Computed values

Task: estimate the r2SCAN result for the orthorhombic YbCoO3(001) surface (10.0 Å film) (remark: 4f levels left out).
Answer: ionization energy 5.42 eV

Q: What does r2SCAN give for the ordered Ge0.75Si0.25(010) surface (P2_1/m) (11.8 Å film, hydrogen-capped)?
A: The ionization energy is 4.51 eV.

Task: estimate the HSE06 result for the BeHgS2(100) surface (Pna2_1) (12.8 Å film).
Answer: ionization energy 6.60 eV

As measured, TiO2 (P42/mnm) has an ionisation energy of 7.57 eV (single crystal, (001) face, UPS work function plus XPS valence-band edge).
Q: What does r2SCAN give for the titanium dioxide(001) surface (Pnma) (18.1 Å film)?
A: The ionization energy is 6.89 eV.

Task: estimate the sX-LDA result for a sheet of ZrPt2S2Se4 (Cm) (2 layers) (remark: doubtful).
Answer: ionization energy 6.10 eV

Q: What does HISS give for the (100) surface of In5P2AsSb2 (Imm2) (6.5 Å film)?
A: The ionization energy is 5.49 eV.

Task: estimate the HISS result for the In2GaP2Sb(100) surface (I-4m2) (6.3 Å film).
Answer: ionization energy 5.07 eV

Task: estimate the r2SCAN result for the point defect V_Se^{0} (site 3 of 3) in a sheet of HfSnSSe3 (24-atom cell) (remark: doubtful).
Answer: ionization energy 6.01 eV

Q: What does PBEsol give for the ferrous pyrophosphate(010) surface (C2/m) (11.9 Å film) (remark: doubtful: the cells may differ in a second way, such as a distortion that only some of them made, so their differences needn't come from the stated change)?
A: The ionization energy is 4.77 eV.

Q: What does r2SCAN give for the PbAl2ZrO6(10-10) surface (P-3m1) (9.0 Å film)?
A: The ionization energy is 5.18 eV.

Task: estimate the r2SCAN result for the (010) surface of Ba3Cu2O5 (Immm) (6.1 Å film).
Answer: ionization energy 3.35 eV

Q: What does PBEsol give for the (010) surface of Zn2HfO4 (Pbam) (4.8 Å film)?
A: The ionization energy is 5.96 eV.

Q: What does r2SCAN give for the LuHOSe(010) surface (P2_1/m) (7.8 Å film)?
A: The ionization energy is 5.20 eV.

Task: estimate the MS-PBEl result for a (010) slab of BeZnS2 (about 12 Å thick ({10-10} on the underlying hexagonal axes), with Se for the outermost S).
Answer: ionization energy 5.67 eV

Task: estimate the HSE03 result for the (10-10) surface of RbAgF2 (R-3m) (5.9 Å film).
Answer: ionization energy 5.72 eV

Task: estimate the r²SCAN+rVV10 result for the Ba2CuGe2O7(100) surface (P-42_1m) (8.5 Å film).
Answer: ionization energy 4.11 eV

Q: What does PBEsol give for the Y2PdGe(010) surface (Amm2) (3.9 Å film)?
A: The ionization energy is 2.31 eV.

Task: estimate the TASK result for the rubidium uranate(100) surface (I4/mmm) (8.7 Å film).
Answer: ionization energy 3.30 eV

Q: What does LDA give for a two-dimensional crystal of ordered Cd0.5Hg0.5Te (P2_1/c) (1 layer)?
A: The ionization energy is 5.37 eV.

Task: estimate the PBEsol result for the ordered Cd0.6Zn0.4S0.4Te0.6(100) surface (Imm2) (6.4 Å film).
Answer: ionization energy 5.00 eV

Task: estimate the optB86b-vdW result for the (010) surface of MgCdSe2 (Cm) (10.6 Å film).
Answer: ionization energy 6.06 eV

Task: estimate the rVV10 result for a two-dimensional crystal of Cu2CrS4 (P-42m) (3 layers).
Answer: ionization energy 5.53 eV

Q: What does LDA give for the ordered Ga0.25Al0.75As0.5Sb0.5(11-20) surface (P3m1) (8.3 Å film)?
A: The ionization energy is 5.19 eV.

Task: estimate the PBEsol result for the Ta3AsP2(11-20) surface (P-6m2) (6.6 Å film).
Answer: ionization energy 4.68 eV

Q: What does EV93 give for the ordered Ga0.6Al0.4P(100) surface (Imm2) (7.7 Å film)?
A: The ionization energy is 5.35 eV.

Task: estimate the SOGGA result for the Sr2CuGe2O7(100) surface (P-42_1m) (4.1 Å film).
Answer: ionization energy 4.82 eV

Q: What does PBEsol give for the CdZn2S2Se(10-10) surface (P6_3mc) (6.8 Å film)?
A: The ionization energy is 5.79 eV.

Task: estimate the r2SCAN result for the Ga2SSe2(010) surface (Cm) (11.3 Å film).
Answer: ionization energy 6.21 eV

Q: What does PBEsol give for the ordered Hg0.4Zn0.6Se0.6Te0.4(010) surface (Cm) (4.2 Å film)?
A: The ionization energy is 5.43 eV.

Task: estimate the PBEsol result for the ordered CuIn0.5Al0.5Te2(100) surface (I-4) (12.2 Å film).
Answer: ionization energy 4.73 eV

Task: estimate the HSE06 result for the (001) surface of PdPS (P213) (11.6 Å film).
Answer: ionization energy 5.47 eV

Q: What does PBEsol give for the alpha-yttrium fluorosulfide(100) surface (P4/nmm) (20.5 Å film)?
A: The ionization energy is 5.54 eV.